Computed values

[r²SCAN] Cr2FeTb3Te4 (P4mm): bulk modulus = 61 GPa
[r²SCAN+rVV10] BeHgTe2 (I-42d): bulk modulus = 52 GPa
[r²SCAN] NiBe4O5 (R3m): bulk modulus = 207 GPa
[r²SCAN] CrTiC2 (P63/mmc): bulk modulus = 258 GPa
[r²SCAN] PtRh5 (Cmmm): bulk modulus = 281 GPa
[r²SCAN+rVV10] Sn2BiNaTe4 (P4/mmm): bulk modulus = 47 GPa
[r²SCAN] MnLiPo2 (Pnnm): bulk modulus = 32 GPa
[PBEsol] ThFe (P21/m): bulk modulus = 90 GPa
[r²SCAN] perovskite GaYO3 (Pnma): bulk modulus = 201 GPa
[r²SCAN] TiHfSr4O8 (P4/mbm): bulk modulus = 130 GPa
[r²SCAN+rVV10] Au4Cu3Ag9Te6S2 (R3), treated as non-magnetic: bulk modulus = 48 GPa
[r²SCAN] IrBa2O3N (Immm): bulk modulus = 131 GPa
[r²SCAN] Pb3Zr5Si (P63/mcm): bulk modulus = 109 GPa
[r²SCAN] AuMn (P4/mmm): bulk modulus = 122 GPa
[r²SCAN+U] InZrRuO6 (P312): bulk modulus = 203 GPa
[r²SCAN] Mn2Ca2LiP3 (P63/mmc): bulk modulus = 61 GPa
[r²SCAN] L21 GaVNi2: bulk modulus = 206 GPa
[r²SCAN] Ta2Ni3CuAl2 (Pn-3m): bulk modulus = 203 GPa
[r²SCAN+U] Tc3AlCu3LaO12 (P21/m): bulk modulus = 225 GPa
[r²SCAN] MnMo3 (P4/nmm): bulk modulus = 200 GPa
[r²SCAN] Ni2SrAs2 (I4/mmm): bulk modulus = 66 GPa
[r²SCAN] cobalt monoboride (CoB) (R-3m): bulk modulus = 232 GPa
[r²SCAN] NiCo3Si8 (Pm-3m): bulk modulus = 195 GPa
[r²SCAN] Zr3Os3AlSi2 (P-62m): bulk modulus = 211 GPa
[r²SCAN] Ba2CuHgO4 (P4/mmm): bulk modulus = 73 GPa [measured: Ba2CuHgO4 (Hg-1201, P4/mmm): bulk modulus = 69.4 GPa (optimally doped)]
[r²SCAN+rVV10] Zn4P2S (P42/nmc): bulk modulus = 78 GPa
[r²SCAN] lonsdaleite germanium: bulk modulus = 71 GPa [measured: Ge (diamond cubic, Fd-3m): bulk modulus = 77 GPa]
[r²SCAN] Hf3Ti2Co2Pd13 (C2/m): bulk modulus = 185 GPa
[r²SCAN] Au2BaO2 (I41/amd): bulk modulus = 70 GPa
[r²SCAN] WSc2MgO4N2 (P1): bulk modulus = 176 GPa
[r²SCAN+U] Ti2CaO4 (Pmmn): bulk modulus = 125 GPa
[r²SCAN] VTiScN3 (P3m1): bulk modulus = 248 GPa